DFT results

## V2O5 (space group P-1)
HSE06+D3(BJ) results
atomic volume: 12.8 Å3/atom
measured: V2O5 (Pmmn): volume 12.91 Å³/atom (diffraction)

## RbTe (space group Pbam), +1.6% uniaxial strain along [100]
GGA-PBEsol results
hole effective mass (harmonic mean over directions): 0.557 m₀
strain energy E_s: 0.507 meV per atom
longitudinal stress in uniaxial tension (+) or compression (−): 0.277 GPa

## MgCd2HgSTe3 (space group Pm)
r2SCAN+rVV10 results
CBM effective mass: 0.08 m₀

## CrH3 (chromium trihydride) (space group Pm-3m)
MACE-MPA-0 (machine-learned potential) results
atomic volume: 5.0 Å3/atom

## La2Sb2Te3 (space group R-3m)
DFT-LDA results
bulk modulus B_0: 34 GPa

## CrPd2Cu (space group Fmmm)
MACE-MPA-0 (machine-learned potential) results
atomic volume: 14.4 Å3/atom

## Ga3Al2P4Sb (space group Imm2), +4.5% biaxial strain in the (001) plane
GGA-PBEsol results
atomic volume: 22.7 Å3/atom

## Ca2ZrPt7P3 (space group I-4m2)
SG4 results
atomic volume: 16.9 Å3/atom

## In4S2Se3Te (space group Pm), at 1.5 GPa
r2SCAN+D3(BJ) results
atomic volume: 25.4 Å3/atom

## Na2LiBi3ZrS8 (space group C2/m)
GGA-PBEsol results
calculated VBM–CBM gap: 1.72 eV

## trirutile zinc tantalate, +1.5% biaxial strain in the (100) plane, other dimensions held
HSE results
calculated smallest direct gap: 4.311 eV
median optical transition energy E_med: 8.369 eV
measured: unstrained ZnTa2O6 (Pbcn): band gap 4.36 eV

## TaNbPt (space group Fmmm)
DFT-LDA results
remark: doubtful: it includes the strain energy of another functional's geometry
enthalpy of formation: -0.38 eV/atom

## CuAuLi8 (space group I41/a)
CHGNet 0.3.0 (machine-learned potential) results
atomic volume: 16.1 Å3/atom

## Sr5Cu (space group P4/mmm)
HSE results
remark: without LO-TO splitting
top zone-centre optical mode: 108 cm⁻¹

## Zn3V2O8 (zinc orthovanadate) (space group R-3m), -1% biaxial strain in the (0001) plane
RS-DDH results
calculated smallest direct gap: 5.218 eV
measured: unstrained Zn3V2O8 (Cmce): band gap 2.96 eV (powder, UV-vis absorption edge with integrating sphere)

## Zr6Co4AgAu (space group I4/mmm), +1% uniaxial strain along [001]
r2SCAN-L results
average DOS within approximately ±0.4 eV of the Fermi level: 1.162 states/eV per atom

## PbMgSSe (space group P2/m)
PET-OMAD-S (machine-learned potential) results
enthalpy of formation: -0.82 eV/atom

## MgZn5Te6 (space group P3m1)
GGA-PBEsol results
hole effective mass (harmonic mean over directions): 0.237 m₀
G_VRH: 21.02 GPa
polycrystalline Young's modulus (Hill): 54.96 GPa
C11: 78.73 GPa
C12: 34.97 GPa

## Cu2STe (space group R3m), at 4.5 GPa
r²SCAN results
lattice constant a: 3.674 Å
c: 60.03 Å
density: 6.106 g/cc
mean NN distance: 2.285 Å
shortest S nearest-neighbour distance: 2.161 Å
longest S–X distance (X = first-shell neighbor): 2.234 Å

## HgAsSb (space group P3m1), +2% biaxial strain in the (0001) plane, other dimensions held
HSE results
calculated VBM–CBM gap: 0.00 eV

## Ag5Si (space group Amm2), +3% uniaxial strain along [100], other dimensions held
SCC-DFTB (tight binding) results
average DOS within approximately ±0.2 eV of the Fermi level: 0.397 states/eV per atom
strain energy E_s: 8.372 meV per atom
longitudinal stress in uniaxial tension (+) or compression (−): 4.580 GPa

## Mn2Fe3Al3 (space group Pmmm)
MACE-MPA-0 (machine-learned potential) results
remark: doubtful: it relaxed to a cell whose proportions differ from the given one's by over 8%
enthalpy of formation: -0.22 eV/atom

## ZrTeHI (space group R3m)
RPA@r2SCAN results
enthalpy of formation: -0.98 eV/atom

## K4Ge4As2SbP (space group Cm)
r²SCAN results
density: 3.711 g/cc
mean NN distance: 2.796 Å
lattice constant a: 25.98 Å
lattice constant b: 3.930 Å
c: 6.806 Å
lattice angle β of the conventional cell: 105.1 °